Computed values

| Formula | Space group | Case | Functional | Remark | Result | expt. |
|---|---|---|---|---|---|---|
| monoclinic indium germanate | - | Ta_In, 25% Ta-doped | WC | - | calculated max. energy gap near EF 1.612 eV; calculated E_gap (HOMO-LUMO) 0.432 eV | undoped In2Ge2O7 (C2/m): band gap 4.43 eV |
| Al4PAsSb2 | Pmm2 | N substituting for P, 1 in 4 | DFT-HSE06 | - | calculated max. energy gap near EF 0.645 eV; calculated E_gap (HOMO-LUMO) 0.645 eV | - |
| CrO2F2 | P21/c | - | DFT-HSE06 | doubtful: a label or description may not fit the structure that was computed | calculated max. energy gap near EF 4.415 eV; calculated E_gap (HOMO-LUMO) 4.415 eV | - |
| baddeleyite titania | - | Ge_O (3-fold site), 6.25% Ge-doped | DFT-HSE06 | - | calculated max. energy gap near EF 2.028 eV; calculated E_gap (HOMO-LUMO) 0.517 eV; total magnetization of the cell 2 Bohr magnetons; max. atomic spin moment ms 0.744 Bohr magnetons | undoped TiO2 (phase not stated): band gap 3.0 eV (bulk) |
| 2H-molybdenum disulphide | - | Cu_Mo, 12.5% Cu-doped | rVV10 | - | calculated max. energy gap near EF 0.290 eV; calculated E_gap (HOMO-LUMO) 0.000 eV | - |
| NaCd₂GaO₄ | I4̄2m | - | DD-RSH-CAM | - | calculated max. energy gap near EF 3.788 eV; calculated E_gap (HOMO-LUMO) 3.788 eV | - |
| ordered In₀.₂₅Al₀.₇₅As₀.₂₅Sb₀.₇₅ | Pm | Ge_Sb (next to 2 Al and 2 In), substitution level 1/12 | DFT-HSE06 | - | calculated max. energy gap near EF 0.630 eV; calculated E_gap (HOMO-LUMO) 0.000 eV | - |
| CsYCdBr₆ | P312 | neutral Brᵢ, supercell of 27 atoms | DFT-HSE06 | - | calculated max. energy gap near EF 2.442 eV; calculated E_gap (HOMO-LUMO) 1.880 eV; total magnetization of the cell 1 Bohr magnetons; max. atomic spin moment ms 0.385 Bohr magnetons | - |
| AsS | P212121 | - | rVV10 | - | calculated max. energy gap near EF 1.292 eV; calculated E_gap (HOMO-LUMO) 1.292 eV | AsS (realgar, P21/c): band gap 2.5 eV |
| ordered Cd₀.₄Zn₀.₆S₀.₂Te₀.₈ | Cm | - | DFT-HSE06 | - | calculated max. energy gap near EF 1.055 eV; calculated E_gap (HOMO-LUMO) 1.055 eV | - |
| NaYPO₄F | C2/m | - | DFT-HSE06 | - | calculated max. energy gap near EF 7.487 eV; calculated E_gap (HOMO-LUMO) 7.487 eV | - |
| Na₂SiTeO₆ | R3 | vanadium substitutional on tellurium, substitution level 1/4 | TASK | - | calculated max. energy gap near EF 2.551 eV; calculated E_gap (HOMO-LUMO) 0.465 eV | - |
| Ga₂GeO₅ | Pnnm | - | DFT-HSE06 | - | calculated max. energy gap near EF 4.500 eV; calculated E_gap (HOMO-LUMO) 4.500 eV | - |
| YSc₄In₃N₈ | P2/m | Lu_Sc (site 2 of 2), substitution level 1/12 | DFT-HSE06 | - | calculated max. energy gap near EF 2.155 eV; calculated E_gap (HOMO-LUMO) 2.155 eV | - |
| MgCd₃Hg₂Te₆ | P1 | Ga_Hg (site 1 of 2), substitution level 1/4 | DFT-HSE06 | - | calculated max. energy gap near EF 0.596 eV; calculated E_gap (HOMO-LUMO) 0.000 eV | - |
| Zn3Se2Te | P3m1 | Br substituting for Se (site 1 of 4), 1 in 16 | DFT-r2SCAN | - | calculated max. energy gap near EF 0.812 eV; calculated E_gap (HOMO-LUMO) 0.000 eV | - |
| YBiO₃ | R3c | - | DFT-HSE06 | - | calculated max. energy gap near EF 4.438 eV; calculated E_gap (HOMO-LUMO) 4.438 eV | YBiO3 (defective fluorite-type cubic, Fm-3m): smallest direct gap 3.6 eV (film, spectroscopic ellipsometry and optical transmission) |
| Mo₃S₅Te | - | sheet | HSEsol | - | calculated max. energy gap near EF 2.313 eV; calculated E_gap (HOMO-LUMO) 2.313 eV | - |
| BiSF | Pnma | Sb_Bi, substitution level 1/8 | GW (G₀W₀@r2SCAN) | - | calculated max. energy gap near EF 2.647 eV; calculated E_gap (HOMO-LUMO) 2.647 eV | - |
| Sr3CaF8 | I4/mmm | Ag substituting for Ca, 1 in 4 | DFT-HSE06 | - | calculated max. energy gap near EF 5.748 eV; calculated E_gap (HOMO-LUMO) 1.933 eV; total magnetization of the cell 1 Bohr magnetons; max. atomic spin moment ms 0.713 Bohr magnetons | - |
| Mn₄SnO₈ | C2/m | - | PBE0 | not the ground state | calculated max. energy gap near EF 3.571 eV; calculated E_gap (HOMO-LUMO) 3.571 eV; max. atomic spin moment ms 3.518 Bohr magnetons | - |
| Ge₂N₂O | Cm | - | DD-PBE0 | - | calculated max. energy gap near EF 5.273 eV; calculated E_gap (HOMO-LUMO) 5.273 eV | - |
| Hf2SSe3 | P3m1 | Bi substituting for Hf (next to 6 Se), 1 in 8 | DFT (LDA) | doubtful | calculated max. energy gap near EF 0.573 eV | undoped Hf2SSe3 (alloy, P-3m1): band gap 1.35 eV (300 K, optical absorption edge) |
| AgZn₂AlO₄ | I4̄2m | Ge_Al, substitution level 1/4 | r2SCAN+rVV10 | - | calculated max. energy gap near EF 0.550 eV; calculated E_gap (HOMO-LUMO) 0.000 eV | - |
| Ba₃SrFe₂O₉ | P3̄m1 | neutral V_O (6-fold site), supercell of 45 atoms | DFT-PBEsol | not the ground state; doubtful | calculated max. energy gap near EF 0.641 eV | - |
| ordered Mg₀.₆₂₅Zn₀.₃₇₅O | R3̄m | Al_Mg (site 1 of 3), 6.67% Al-doped | DFT-HSE06 | - | calculated max. energy gap near EF 3.275 eV; calculated E_gap (HOMO-LUMO) 0.000 eV | - |
| ordered In₀.₅Al₁.₅NP | Pm | Si_In, substitution level 1/4 | DFT-HSE06 | - | calculated max. energy gap near EF 0.978 eV; calculated E_gap (HOMO-LUMO) 0.000 eV | - |
| molybdenum oxytrichloride | P2₁/c | Nb_Mo, substitution level 1/8 | DFT-HSE06 | - | calculated max. energy gap near EF 2.597 eV; calculated E_gap (HOMO-LUMO) 2.597 eV; total magnetization of the cell 7 Bohr magnetons; max. atomic spin moment ms 0.470 Bohr magnetons | - |
| BaAlBO₃F₂ | P6₃/m | neutral V_F, supercell of 48 atoms | DFT-HSE06 | - | calculated max. energy gap near EF 4.964 eV; calculated E_gap (HOMO-LUMO) 1.875 eV; total magnetization of the cell 1 Bohr magnetons; max. atomic spin moment ms 0.038 Bohr magnetons | undoped BaAlBO3F2 (P-62c): optical gap 7.52 eV (UV absorption edge) |
| SrIn₂I₄ | C2/m | Te_I (3-fold site), substitution level 1/20 | RS-DDH | - | calculated max. energy gap near EF 1.825 eV; total magnetization of the cell 1 Bohr magnetons; max. atomic spin moment ms 0.228 Bohr magnetons | - |
| Na₂Ba₂UO₂S₄ | P1̄ | P_O, substitution level 1/6 | DFT-PBEsol | - | calculated max. energy gap near EF 0.698 eV; calculated E_gap (HOMO-LUMO) 0.000 eV | - |
| Hf₂PtS₃Se₃ | - | P_Se (site 1 of 3) in a sheet, substitution level 1/9 | MS1 | - | calculated max. energy gap near EF 0.910 eV; calculated E_gap (HOMO-LUMO) 0.000 eV | - |